Simulation summary

Q: What does WC give for TiPt$_{2}$TeSe$_{5}$ (Cm, monoclinic)?
A: The volume is 21.8 Å³ per atom.

Q: What does MACE-MPA-0+D3(BJ) (machine-learned potential) give for C$_{8}$H$_{14}$O$_{4}$ (P1, triclinic) (biaxially strained by -1% in the (010) plane) (remark: doubtful: it relaxed to a cell whose proportions differ from the given one's by over 8%)?
A: The volume is 9.0 Å³ per atom.
When unstrained C8H14O4 (P1) is measured, the volume is 8.53 Å³/atom (296 K, diffraction).

Task: estimate the MACE-MPA-0 (machine-learned potential) result for Ti$_{5}$Sc$_{3}$N$_{8}$ (R$\bar{3}$m, rhombohedral).
Answer: volume 10.2 Å³ per atom

Task: estimate the PBEsol+D3 result for C$_{9}$H$_{6}$FNO$_{3}$Se (P$\bar{1}$, triclinic).
Answer: volume 10.3 Å³ per atom

Q: What does optB88-vdW give for GeIF$_{3}$ (Cmc2$_{1}$, orthorhombic) (P = 3 GPa)?
A: The volume is 19.0 Å³ per atom.

Q: What does GGA-PBEsol give for Ti2TaFe (P4/mmm)?
A: The volume is 14.7 Å³ per atom.

Task: estimate the SevenNet-l3i5 (machine-learned potential) result for alpha′-InAg$_{3}$ (Pm$\bar{3}$m, cubic).
Answer: volume 19.1 Å³ per atom
As measured, it has a volume of 17.79 Å³/atom (diffraction).

Q: What does GGA-PBEsol give for Sc$_{4}$PAsSb$_{2}$ (P2/m, monoclinic)?
A: The volume is 21.6 Å³ per atom.

Q: What does r²SCAN give for L21 AlCo$_{2}$Ta (biaxially strained by +0.5% in the (001) plane)?
A: The volume is 13.0 Å³ per atom.

Q: What does GGA-PBEsol give for Hg$_{2}$Cd$_{3}$SSe$_{4}$ (R3m, rhombohedral) (uniaxial [0001] strain of +1%)?
A: The volume is 27.9 Å³ per atom.

Task: estimate the OFR2 result for NiPdK$_{2}$H$_{6}$ (P$\bar{3}$m1, trigonal).
Answer: volume 13.2 Å³ per atom

Q: What does GGA-PBEsol give for Sc$_{3}$As$_{2}$Se (P$\bar{3}$m1, trigonal)?
A: The volume is 19.9 Å³ per atom.